DFT results

hybrid DFT (HSE06) gives cubic perovskite strontium metasilicate a lattice constant a of 3.653 Å, a density of 5.578 g/cm³, a mean distance to the nearest neighbour of 1.978 Å, a shortest distance from Si to its first shell of neighbours of 1.826 Å and a longest distance from Si to its first shell of neighbours of 1.826 Å. As measured, SrSiO3 (hexagonal SrSiO3) has a density of 3.65 g/cm³ (single crystal). DFT (r2SCAN) gives Pt7Zr4Ge6 (Im-3m, No. 229) (pressure: 2.5 GPa) a lattice constant a of 8.279 Å, a density of 12.68 g/cm³, a mean distance to the nearest neighbour of 2.665 Å, a shortest distance from Zr to its first shell of neighbours of 2.927 Å, a longest distance from Zr to its first shell of neighbours of 2.971 Å and a change in volume of -1.347 %. DFT (r2SCAN) predicts that V2TaGe2 (P4/mbm, No. 127) has a lattice constant a of 6.711 Å, a lattice constant c of 3.284 Å, a density of 9.613 g/cm³, a mean distance to the nearest neighbour of 2.533 Å, a shortest distance from Ta to its first shell of neighbours of 2.620 Å and a longest distance from Ta to its first shell of neighbours of 2.620 Å. DFT (PBEsol) predicts that CuNi2Se6 (C2/m, No. 12) (under uniaxial strain of -1% in the [010] direction) has a lattice constant a of 11.08 Å, a lattice constant b of 3.531 Å, a lattice constant c of 8.001 Å, a density of 6.963 g/cm³, a mean distance to the nearest neighbour of 2.380 Å and a shortest distance from Cu to its first shell of neighbours of 2.435 Å. r²SCAN+D3(BJ) gives C3S8 (P-1, No. 2) a lattice constant a of 4.342 Å, a lattice constant b of 9.111 Å, a lattice constant c of 11.74 Å, a density of 2.154 g/cm³, a mean distance to the nearest neighbour of 1.744 Å and a shortest distance from S to its first shell of neighbours of 1.646 Å. Experimentally, C3S8 (P-1) has a = 4.42, b = 9.136, c = 11.762 Å (X-ray diffraction, on the paper's own axes). DFT (r2SCAN) predicts that AlGa3In4Sb8 (P-4m2, No. 115) has a lattice constant a of 4.488 Å, a lattice constant c of 25.44 Å, a density of 5.410 g/cm³ and a mean distance to the nearest neighbour of 2.720 Å. DFT (r2SCAN) predicts that Ba2SrScO6 (Fm-3m) has a lattice constant a of 8.788 Å, a density of 4.925 g/cm³, a mean distance to the nearest neighbour of 2.293 Å, a shortest distance from Sc to its first shell of neighbours of 2.053 Å and a longest distance from Sc to its first shell of neighbours of 2.053 Å. r²SCAN+D3(BJ) predicts that tantalum disulfide (TaS2) (P-6m2, No. 187) has a lattice constant a of 3.322 Å, a lattice constant c of 24.33 Å, a density of 7.000 g/cm³, a mean distance to the nearest neighbour of 2.466 Å and a shortest distance from Ta to another atom of 2.465 Å. Experimentally, TaS2 (β, hexagonal) has a density of 7.05 g/cm³.